DFT results

crystal	symmetry	system	measured	theory	remark	result
Cd1 S3 Zn2	P3m1, No. 156	+2.4% biaxial strain in the (0001) plane, other dimensions held	-	DFT-PBE	-	calculated min. direct gap 1.318 eV
ZrS₂ (zirconium disulfide)	P2₁/c, No. 14	-	-	DFT-r2SCAN	-	V/N 20.7 Å^3/atom
LaTiO3	P-3m1	-	-	DFT-PBEsol	doubtful: it includes the strain energy of another functional's geometry	E_f -2.93 eV/atom
SiSn	P3m1	-	-	DFT-r2SCAN	-	mean density of states in a window of roughly ±0.2 eV centred on EF 0.148 states/eV per atom
Hf2 O6 Pb1 Sr1	Fm3̄m, No. 225	-	-	SevenNet-l3i5 (machine-learned potential)	-	longitudinal wave speed cL in a polycrystal 5.713 km/s; shear sound speed (polycrystalline) 3.207 km/s; ΘD (elastic) 437.9 K
CoCuGa3	P3m1	-	-	DFT-PBE	-	E_f -0.22 eV/atom
Mo1 P4 Ta2 V1	Pm, No. 6	-	-	PET-OMAD-S (machine-learned potential)	-	V/N 14.7 Å^3/atom
Ga4 S1 Se3	P3m1, No. 156	-	-	PBE+D3(BJ)	-	V/N 23.9 Å^3/atom
Al1 In3 O6	Cm, No. 8	-	-	SevenNet-0 (machine-learned potential)	doubtful: it relaxed to a cell whose proportions differ from the given one's by over 8%	V/N 12.9 Å^3/atom
Cd1 N2 Rb1 Y1	Pm, No. 6	-	-	PET-MAD-S 1.6 (machine-learned potential)	-	V/N 24.6 Å^3/atom
CoPt2Cu	P-6m2	-	-	PET-OMat-S (machine-learned potential)	-	G_Hill 81.32 GPa; polycrystalline Young's modulus (Hill) 214.7 GPa; C11 330.9 GPa; C12 145.1 GPa; C13 127.0 GPa; C33 329.9 GPa
Al3 Ir1	C2/m, No. 12	-	-	PET-OMat-S (machine-learned potential)	-	V/N 14.8 Å^3/atom
Na1 Pb1	P4/mmm, No. 123	-	-	SevenNet-l3i5 (machine-learned potential)	-	lowest zone-center optical phonon frequency (negative if imaginary) 94.16 cm-1
MgFeO2	P4/mmm	-	-	DFT-PBEsol	-	mean density of states in a window of roughly ±0.2 eV centred on EF 0.407 states/eV per atom; Fermi-surface average of vF 4.071 10⁵ m/s; spin polarization near the Fermi level -59.19 %; largest local magnetic moment (spin contribution) 2.791 μB
rock-salt InN	Fm-3m	-	-	DFT-PBEsol	-	G_Hill 106.1 GPa; polycrystalline Young's modulus (Hill) 266.7 GPa; C11 292.1 GPa; C12 127.4 GPa; C44 125.8 GPa; isotropic Poisson ratio (VRH) 0.256
Co1 Cu1	P6̄m2, No. 187	-	-	DFT-PBE	-	magnetic moment per atom 0.85 μB/atom
brookite TiO2	Pbca	+0.8% biaxial strain in the (010) plane	-	GFN1-xTB (tight binding)	-	strain energy per atom 0.933 meV atom⁻¹; mean in-plane stress σ∥ (positive = tensile) 1.935 GPa
Na1 Nb2 O6 Ti1	P4/mmm, No. 123	-	-	MACE-MPA-0 (machine-learned potential)	without LO-TO splitting	highest-frequency Γ mode without LO–TO splitting 676 cm-1
Cr2 F10 In1 K1	Pmma, No. 51	-	-	DFT-r2SCAN	-	largest local magnetic moment (spin contribution) 2.830 μB
WGeSi	Amm2	-	-	SevenNet-0 (machine-learned potential)	-	E_f -0.20 eV/atom
coesite (SiO2)	C2/c	-	volume 11.38 Å³/atom (diffraction)	BKS (force field)	-	V/N 11.6 Å^3/atom
Al2 In1 N3	P3̄m1, No. 164	-2% biaxial strain in the (0001) plane	-	DFT (LDA)	-	electron effective mass m* 0.37 m0
Al2 Ca1 Hf1 O6	P4/mmm, No. 123	-	-	DFT-r2SCAN	-	crystallographic density Dx 6.347 g cm⁻³; average nearest-neighbor distance 1.959 angstrom; a-axis lattice constant 3.632 angstrom; length of lattice vector c 7.308 angstrom; mean distance between the calcium site and the 12 closest atoms 2.680 angstrom
P4 Ta3 V1	Pmm2, No. 25	on the lattice of VMo3P4	-	DFT-PBE	-	mean density of states in a window of roughly ±0.2 eV centred on EF 0.192 states/eV per atom